Calculated properties

RPBE gives a neutral Ge vacancy (site 1 of 4) in SnGe4STe4 (Cm) (30-atom cell) a computed largest energy gap near the Fermi level of 0.911 eV and a computed energy gap between occupied and unoccupied states of 0.000 eV.
DFT-PBE predicts that the point defect Ge$_{Ga}$ (site 2 of 5) in Ga$_5$P$_4$As (Cm, no. 8) (1 in 15) has a computed largest energy gap near the Fermi level of 1.249 eV and a computed energy gap between occupied and unoccupied states of 0.000 eV. When undoped Ga5P4As (alloy, F-43m) is measured, the band gap is 2.2 eV (300 K).
PBE0 predicts that the point defect Vac$_{O}^{0}$ (3-fold site) in CuTaO$_3$ (Cmcm, no. 63) (30-atom cell) has a computed largest energy gap near the Fermi level of 3.719 eV and a computed energy gap between occupied and unoccupied states of 3.719 eV. Experimentally, undoped CuTaO3 (R-3c) has a band gap of 2.23 eV (powder, diffuse reflectance).
HSE06@PBE gives K$_5$NaSb$_2$O$_8$ (P2, no. 3) a computed largest energy gap near the Fermi level of 3.547 eV and a computed energy gap between occupied and unoccupied states of 3.547 eV.
HSE06@PBE gives Pb$_2$SSe (P4mm, no. 99) a computed largest energy gap near the Fermi level of 0.605 eV and a computed energy gap between occupied and unoccupied states of 0.605 eV. Experimentally, PbS0.5Se0.5 (alloy, Fm-3m) has a band gap of 0.33 eV (300 K).
HSE06@PBE predicts that GeBiSbTe4 (C2/m) has a computed largest energy gap near the Fermi level of 0.684 eV and a computed energy gap between occupied and unoccupied states of 0.684 eV. In experiments on GeBiSbTe4 (trigonal, R-3m), the band gap is 0.2 eV.
DFT-r2SCAN gives the point defect Cd$_{Al}$ (site 1 of 4) in Al$_7$PAs$_6$ (Cm, no. 8) (1 in 14) a computed largest energy gap near the Fermi level of 1.707 eV and a computed energy gap between occupied and unoccupied states of 0.000 eV.
rSCAN gives 21R-SiC (R3m, no. 160) a computed largest energy gap near the Fermi level of 2.244 eV and a computed energy gap between occupied and unoccupied states of 2.244 eV. In experiments on it, the band gap is 2.86 eV (21R, exciton energy gap, at 4.2 or 6 K).
PBE+D3(BJ) gives 2H-WS2 (P63/mmc) (under +2% of biaxial strain in the (0001) plane) a computed largest energy gap near the Fermi level of 0.855 eV and a computed energy gap between occupied and unoccupied states of 0.855 eV. When WS2 (P63/mmc) is measured, the band gap is 1.3 eV (single crystal, p-type).
HSEsol predicts that SnGeO$_4$ (Cmmm, no. 65) has a computed largest energy gap near the Fermi level of 2.341 eV and a computed energy gap between occupied and unoccupied states of 2.341 eV.
DFT-PBE gives the point defect Vac$_{In}^{0}$ (site 2 of 3) in ScInN$_2$ (P3m1, no. 156) (36-atom cell) a computed largest energy gap near the Fermi level of 1.570 eV and a computed energy gap between occupied and unoccupied states of 0.000 eV.
PBE+D3(BJ) predicts that wurtzite AlN (P63mc) has a computed largest energy gap near the Fermi level of 4.172 eV and a computed energy gap between occupied and unoccupied states of 4.172 eV. Measurements on AlN (P63mc) find a band gap of 6.2 eV (2H, direct).
DFT-HSE06 predicts that Na substituting for Ca in CaO (I4/mmm) (under +3% of biaxial strain in the (001) plane, 1 in 16) has a computed largest energy gap near the Fermi level of 5.162 eV and a computed energy gap between occupied and unoccupied states of 0.000 eV. Experimentally, undoped CaO (NaCl type, Fm-3m) has a band gap of 7.0 eV (approximate value).
PBE0@PBE predicts that the point defect Vac$_{S}^{0}$ in hexagonal GaS (under +0.8% of biaxial strain in the (0001) plane, 32-atom cell) has a computed largest energy gap near the Fermi level of 1.575 eV and a computed energy gap between occupied and unoccupied states of 1.575 eV. As measured, undoped GaS (beta polytype, hexagonal, P63/mmc) has a band gap of 2.53 eV (300 K, photomodulated reflectance).
DFT-PBEsol gives PbSiC$_2$ (P3m1, no. 156) a computed largest energy gap near the Fermi level of 0.248 eV and a computed energy gap between occupied and unoccupied states of 0.248 eV.
HSE06@PBE gives Mo$_4$SeTe$_7$ (P3m1, no. 156) a computed largest energy gap near the Fermi level of 0.926 eV and a computed energy gap between occupied and unoccupied states of 0.926 eV.
DFT (LDA) predicts that the point defect Fe$_{Ga}$ (site 1 of 2) in InGaSe$_2$ (P3m1, no. 156) (1 in 8) has a computed largest energy gap near the Fermi level of 0.314 eV and a computed energy gap between occupied and unoccupied states of 0.000 eV.
vdW-DF-cx gives TiSiC$_2$ (P3m1, no. 156) a computed largest energy gap near the Fermi level of 1.103 eV and a computed energy gap between occupied and unoccupied states of 1.103 eV.
DFT (LDA) gives a neutral Sn-on-Ge antisite in Sn3Ge3N8 (R-3m) (28-atom cell) a computed largest energy gap near the Fermi level of 1.044 eV and a computed energy gap between occupied and unoccupied states of 1.044 eV.
rev-vdW-DF2 predicts that the point defect As$_{Se}$ in SnGe$_2$SeTe$_2$ (P3m1, no. 156) (1 in 4) has a computed largest energy gap near the Fermi level of 0.266 eV and a computed energy gap between occupied and unoccupied states of 0.000 eV.
revPBE gives the point defect Cl$_{S}$ in Pb$_2$STe (R-3m, no. 166) (1 in 7) a computed largest energy gap near the Fermi level of 0.622 eV and a computed energy gap between occupied and unoccupied states of 0.000 eV.
HSEsol gives the point defect S$_{N}$ (site 1 of 2) in BN (P-6m2, no. 187) (1 in 18) (remark: doubtful: the cell's symmetry or starting geometry may have kept it from a lower structure) a computed largest energy gap near the Fermi level of 4.462 eV, a computed energy gap between occupied and unoccupied states of 0.000 eV and a largest on-site spin moment of 0.097 μB. Experimentally, undoped BN (P-6m2) has an optical gap of 6.04 eV (deep-UV cryogenic micro-photoluminescence of the exciton).
DFT-HSE06 predicts that Bi$_2$Te$_2$Se (R-3m, no. 166) has a computed largest energy gap near the Fermi level of 0.495 eV and a computed energy gap between occupied and unoccupied states of 0.495 eV. Experiment gives Bi2Te2Se (R-3m) a band gap of 0.28 eV (kawazulite, rhombohedral tetradymite-type, 295 K, infrared transmission).
DFT-PBEsol gives a neutral S-on-Se antisite in Pb4SSeTe2 (Pmm2) (32-atom cell) a computed largest energy gap near the Fermi level of 0.215 eV and a computed energy gap between occupied and unoccupied states of 0.215 eV.